First-principles data

Q: What does BLYP give for monoclinic Ir$_{5}$Co (space group C2/m) (120° spin-spiral state) (remark: doubtful)?
A: The energy relative to the parallel start is 52.43 meV per Co atom.

Q: What does PBEsol give for rhombohedral AgInSTe (space group R3m)?
A: The elastic constant C33 is 74.30 GPa, the elastic constant C44 is 10.40 GPa, the Poisson's ratio (Hill average) is 0.418, the longitudinal speed of sound in a polycrystal is 3.371 km/s, the transverse speed of sound in a polycrystal is 1.262 km/s and the elastic Debye temperature is 139.4 K.

Q: What does PET-MAD-S 1.6+D3(BJ) (machine-learned potential) give for monoclinic C$_{6}$H$_{8}$N$_{2}$ (space group P2$_{1}$/c)?
A: The volume is 9 Å³ per atom.
Measurements on C6H8N2 (P21/c) find a volume of 9.10 Å³/atom (20 K, diffraction).

Task: estimate the HSE06 result for rhombohedral InGa$_{3}$BP$_{5}$ (space group R3m).
Answer: energy of formation -0.3 eV per atom

Task: estimate the HSE06 result for monoclinic CuCoSb$_{2}$O$_{7}$ (space group C2) (pressurized to 8 GPa).
Answer: largest spin moment on one atom 2.697 μB

Task: estimate the PBEsol result for monoclinic KH$_{2}$PO$_{3}$Se (space group Cm) (remark: doubtful).
Answer: hole mass (harmonic mean over directions) 4.290 m_e

Task: estimate the PBEsol+D3 result for monoclinic Sr$_{2}$SnS$_{3}$ (space group C2/m).
Answer: mean electron mass 0.42 electron masses

Q: What does PET-OMat-S (machine-learned potential) give for tetragonal BaAgGa$_{6}$ (space group P4/mmm)?
A: The elastic constant C44 is 19.88 GPa, the Poisson's ratio (Hill average) is 0.317, the longitudinal speed of sound in a polycrystal is 3.449 km/s, the transverse speed of sound in a polycrystal is 1.787 km/s and the elastic Debye temperature is 212.5 K.

Task: estimate the evGW@r²SCAN result for chalcopyrite CuGaTe2 (space group I-42d) (-0.5% uniaxial strain along [110]).
Answer: computed smallest direct gap 1.168 eV
Experiment gives unstrained CuGaTe2 (chalcopyrite, I-42d) a band gap of 1.23 eV.

Q: What does GW (G0W0 from HSE06) give for trigonal Hf$_{2}$TiSiC$_{4}$ (space group P3m1) (40% unlike-species pairs, P3m1 ordering)?
A: The computed band gap is 1.6 eV.

Task: estimate the TASK result for tetragonal Mn$_{2}$B (space group I4/mcm) (pressurized to 2 GPa).
Answer: density of states within about 0.2 eV of the Fermi level 0.747 states/eV per atom

Task: estimate the MACE-MPA-0 (machine-learned potential) result for Sn7S5Se2 (space group C2/m).
Answer: volume 26 Å³ per atom